First-principles data

According to hybrid DFT (HSE06), Rb2CsKAg4S4 (C2/m, monoclinic) (-1% biaxial strain in the (100) plane) has a volume of 27.4 Å³ per atom. At the SevenNet-l3i5 (machine-learned potential) level, ZnHfO3 (R-3, rhombohedral) shows a volume of 11.9 Å³ per atom. Experiment gives BeO (P63mc) a volume of 6.90 Å³/atom (diffraction). At the DFT (r2SCAN) level, wurtzite beryllium monoxide (P63mc, hexagonal) shows a volume of 6.8 Å³ per atom. At the DFT (r2SCAN) level, Hg2GaAl (C2/m) (on the lattice of Zn2GaAl) shows a mean nearest-neighbour (NN) spacing of 2.767 Å and an average nearest-neighbor distance at the 12-coordinate Hg site of 2.798 Å. At the DFT (r2SCAN) level, Na3LiBe2S4 (Cm) shows a mass density of 2.105 g/cm³, a mean nearest-neighbour (NN) spacing of 2.363 Å, a unit-cell parameter a of 12.39 Å, a unit-cell parameter b of 5.450 Å, a lattice parameter c of 5.900 Å and a conventional unit-cell parameter β of 118.4 degrees. According to DFT-PBEsol, Ag2HgGeSe3Te (Cm) has a compression modulus of 46 GPa. At the optB88-vdW level, VGe2 (I4/mmm) shows a ΔHf of 0.04 eV per atom. According to PET-OMat-S+D3(BJ) (machine-learned potential), KNa2P (Fm-3m, cubic) has a longitudinal sound speed in the polycrystalline material of 4.795 km/s, a transverse wave speed cT in a polycrystalline solid of 2.854 km/s and a θD from the mean sound velocity of 335.0 K.